Simulation summary

crystal	symmetry	case	measured	method	remark	result
layered Li2MnO3	No. 12	-0.8% uniaxial strain along [010]	-	DFT-LDA	-	d_max from O to its first coordination shell 2.112 angstrom; avg. transverse strain ε_T 0.160 %
Sr2TaSnO6 (strontium tantalum tin oxide)	No. 123	-	-	GGA-PBEsol	-	a-axis length 4.063 angstrom; c 8.210 angstrom; ρ 6.996 g/cm³; mean NN distance 2.185 angstrom
ordered Na0.6Li0.4Cl	No. 12	-	-	GGA-PBE	-	Voigt–Reuss–Hill shear modulus 15.13 GPa; VRH Young's modulus 38.01 GPa; Poisson's ratio (Voigt–Reuss–Hill average) 0.256; aggregate compressional wave velocity V_P 4.700 km s⁻¹; S-wave velocity of the polycrystalline material 2.692 km s⁻¹
CuZnSn2O6 (copper zinc tin oxide)	No. 146	-	-	GGA-PBE	-	a-axis length 5.336 angstrom; c 14.22 angstrom; ρ 6.566 g/cm³; mean NN distance 2.051 angstrom
ordered Sc0.6In0.4N	No. 139	-	-	PET-OMAD-S (machine-learned potential)	-	atomic volume 11.7 A^3/atom
TiHf2NbO8 (titanium hafnium niobium oxide)	No. 35	-	-	PET-OMat-S (machine-learned potential)	-	atomic volume 12.1 A^3/atom
HfTaSe4 (hafnium tantalum selenide)	No. 10	-	-	r²SCAN	doubtful: it includes the strain energy of another functional's geometry	ΔH_f -1.19 eV/atom
KZnLaH6 (potassium zinc lanthanum hydride)	No. 156	-	-	GGA-PBEsol	-	computed lowest direct band-gap energy E_dir 1.498 eV
Fe3Co3Ga2C	P4mm	at 4.5 GPa	-	PET-OMat-S (machine-learned potential)	-	atomic volume 10.9 A^3/atom
Al4SSe2Te	No. 160	-	-	DFT-LDA	-	computed bandgap energy 0.62 eV
TiAlAs	Fdd2	+3.6% biaxial strain in the (001) plane, other dimensions held	-	optB88-vdW	-	electronic density of states near the Fermi level (within about 0.2 eV) 0.387 states/eV per atom; elastic strain energy 35.81 meV per atom; mean in-plane stress (negative in compression) 9.157 GPa
ordered Mg0.75Cd0.25O	No. 10	-	-	HSE	-	computed lowest direct band-gap energy E_dir 3.332 eV
MoReSe4 (molybdenum rhenium selenide)	No. 187	-	-	rev-vdW-DF2	-	a-axis length 3.305 angstrom; c 12.85 angstrom; ρ 8.166 g/cm³; mean NN distance 2.537 angstrom
Au-Na compound Au2Na	No. 227	-	-	revPBE	-	electronic density of states near the Fermi level (within about 0.2 eV) 0.262 states/eV per atom
GeMgO3	No. 99	-	GeMgO3 (C2/c): volume 10.88 Å³/atom (293 K, diffraction)	DFT-LDA	-	atomic volume 11.0 A^3/atom
Sc2GaN3 (scandium gallium nitride)	No. 164	-	-	HSE	-	computed lowest direct band-gap energy E_dir 3.217 eV
MoS2Te2W	No. 156	-1% biaxial strain in the (0001) plane	-	DFT-LDA	-	computed bandgap energy 0.00 eV
BaSn3O4 (barium tin oxide)	No. 8	-	-	DFT-LDA	-	atomic volume 17.2 A^3/atom
K2CuFeBr6 (potassium copper iron bromide)	No. 123	-	-	MS2	-	computed bandgap energy 0.00 eV
Fe3NiB4 (iron nickel boride)	No. 6	+1.6% biaxial strain in the (010) plane	-	optB88-vdW	-	magnetic moment 0.32 Bohr magnetons per atom
rutile SnO2	P42/mnm	+3% biaxial strain in the (001) plane, other dimensions held	-	rigid-ion Morse (force field)	-	elastic strain energy 29.99 meV per atom; mean in-plane stress (negative in compression) 12.37 GPa
RuPdGe2	P21	-	-	DFT-LDA	-	atomic volume 14.3 A^3/atom
Au3Cu3Sn5Sb	P3m1	-	-	LAK	doubtful: it includes the strain energy of another functional's geometry	ΔH_f 0.07 eV/atom
NbWTi2O8 (niobium tungsten titanium oxide)	No. 6	-1.5% biaxial strain in the (001) plane, other dimensions held	-	r²SCAN	doubtful	elastic strain energy 8.312 meV per atom
tetragonal AgNbO3	-	-1% biaxial strain in the (001) plane	-	MACE-MPA-0 (machine-learned potential)	-	elastic strain energy 2.396 meV per atom; mean in-plane stress (negative in compression) -3.064 GPa
HfSeTe	-	2D form, +3% biaxial strain in its plane	-	WC	-	EA 4.72 eV
Ag3CuCl2Br2	R-3m	at 3 GPa	-	PET-OMAD-S (machine-learned potential)	-	atomic volume 19.3 A^3/atom
In-Co-Ni-Bi compound In2CoNiBi2	No. 160	+0.75% uniaxial strain along [0001]	-	GGA-PBE	-	atomic volume 22.4 A^3/atom
CdHgSe2	P-4m2	-	-	PET-OMat-S (machine-learned potential)	-	K_0 42 GPa
Zn6AlSb (zinc aluminum antimonide)	No. 166	-	-	r²SCAN	-	electronic density of states near the Fermi level (within about 0.2 eV) 0.326 states/eV per atom
wurtzite BP	No. 186	+1.5% uniaxial strain along [11-20]	-	GFN1-xTB (tight binding)	-	elastic strain energy 2.783 meV per atom; longitudinal stress in uniaxial tension (+) or compression (−) 4.926 GPa
Bi4Sb2Te9	-	2D form, +1% biaxial strain in its plane	-	GGA-PBEsol	-	EA 4.55 eV